KB21H18 (C2): calculated and measured properties

### Volume
| source | value | notes |
|---|---|---|
| r²SCAN | 9.41 Å³/atom | calculated |
| experiment | 9.38 Å³/atom | diffraction |